wurtzite-derived Zn2PN3: theory against experiment

### Band gap
| source | value | notes |
|---|---|---|
| r2SCAN | 3.12 eV | calculated |
| PBE | 2.49 eV | calculated |
| LDA | 2.95 eV | calculated |
| r2SCAN with spin-orbit coupling, on the r2SCAN structure | 3.12 eV | calculated |
| revPBE+D3 | 2.74 eV | calculated |
| PBEsol | 2.67 eV | calculated |
| r2SCAN+rVV10 | 3.13 eV | calculated |
| B3LYP | 4.36 eV | calculated |
| mBJ | 3.81 eV | calculated |
| optB88-vdW | 2.59 eV | calculated |
| HSEsol | 4.28 eV | calculated |
| HSE06 | 4.17 eV | calculated |
| PBE0 | 4.89 eV | calculated |
| vdW-DF-cx | 2.67 eV | calculated |
| expt. | 3.7 eV | powder, diffuse reflectance |
| expt. | 4.2 eV | powder, N K-edge X-ray emission and absorption spectroscopy |
| expt. | 3.8 eV | powder, 295 K, diffuse reflectance |